Simulation summary

## Tl3PO4 (P6_3), Si-on-P substitution, substituted fraction x = 1/4
r²SCAN+SOC results
energy of substitution: 0.96 eV

## Ag2Se (Pnma), (010) surface plane, slab thickness = 7.2 Å
HSE results
calculated band gap: 0.66 eV
experimental value: bulk Ag2Se (P212121): band gap 0.2 eV (polycrystal)

## YB6 (Pm-3m), F substituting for B, 1 in 24
r²SCAN results
remark: doubtful
energy of substitution: -0.19 eV

## Cs2AgCoCl6 (P-3m1)
HSE results
V/N: 30.7 Å³ per atom

## CsYZnTe3 (Cmcm), Ni-on-Zn substitution, substituted fraction x = 1/6
mBEEF results
calculated maximum bandgap in the neighbourhood of the Fermi energy: 1.001 eV
calculated E_LUMO − E_HOMO: 0.000 eV

## Cu3Au-type TiIr3, Y-on-Ti substitution, substituted fraction x = 1/8
MS-B86bl results
energy of substitution: 2.08 eV

## HfSe (I4_1md), (100) surface plane, slab thickness = 10.6 Å
HSE results
ionization energy: 4.24 eV

## Zr2WTiTe8 (C2/m)
rev-vdW-DF2 results
ΔEf: -0.57 eV/atom